DFT results

DFT (PBEsol) gives tetragonal Al5IrCo4 [P4/mmm, No. 123] a volume of 12 Å³/atom.
DFT (PBEsol) gives monoclinic Be3Hg2Se3Te2 [Cm, No. 8] (-1% strain applied along the [010] axis) a mean electron mass of 0.11 m_e.
r2SCAN meta-GGA gives orthorhombic SnCu2BeSe4 [Ama2, No. 40] an energy of formation of -0.4 eV/atom.
PET-OMAD-S (machine-learned potential) predicts that monoclinic GaZn2AlNi3 [C2/m, No. 12] (-2.4% (010) biaxial strain) has an energy relative to the unstrained cell of 13.68 meV/atom and a mean in-plane stress, positive in tension of -7.478 GPa.
PBEsol+SOC gives trigonal Ni2Co [P-3m1, No. 164] a calculated band gap of 0.0 eV.
r2SCAN meta-GGA gives monoclinic PtNi3Ti3As4 [Cm, No. 8] a mean electron mass of 1.31 m_e.
SevenNet-0 (machine-learned potential) gives rhombohedral RhCdBr6 [R-3, No. 148] an energy of formation of -0.6 eV/atom.
rMGGAC gives trigonal FeCsO6I [P312, No. 149] (under 5 GPa pressure) a largest spin moment on one atom of 1.778 μB and a median energy of the optical transitions of 6.213 eV.
PET-OMat-S (machine-learned potential) predicts that tetragonal PdFeHf2P2 [P-4m2, No. 115] (remark: without LO-TO splitting) has a top optical phonon of 308 cm-1.
GW (G0W0@PBEsol) predicts that orthorhombic C2N2S3 [Pnma, No. 62] (under 8 GPa pressure) has a calculated smallest direct gap of 3.799 eV.
DFT (PBEsol) predicts that tetragonal InZr2Ge [P4/mmm, No. 123] has an energy of formation of -0.5 eV/atom.
r2SCAN meta-GGA predicts that tetragonal PbCaBa [P4/nmm, No. 129] has a hole mass (harmonic mean over directions) of 0.351 m_e, a shear modulus (Hill average) of 16.24 GPa, a Young's modulus (Hill average) of 40.54 GPa, an elastic constant C11 of 53.55 GPa and an elastic constant C12 of 5.86 GPa.
DFT (PBEsol) gives hexagonal In2Pt3 [P63/mmc, No. 194] (-1% strain applied along the [1-100] axis) a volume of 18 Å³/atom.
PET-OMat-S (machine-learned potential) gives rhombohedral ordered CoPSe0.75S0.25 [R3, No. 146] an energy of formation of -0.5 eV/atom.
PET-OMat-S (machine-learned potential) gives FePt4Mn4 [I4/mmm] a volume of 13 Å³/atom.
rVV10 predicts that triclinic C6H10Cl4N4Pt [P-1, No. 2] (under 3 GPa pressure) has a volume of 11 Å³/atom. When C6H10Cl4N4Pt (P-1) at ambient pressure is measured, the volume is 12.15 Å³/atom (293 K, diffraction).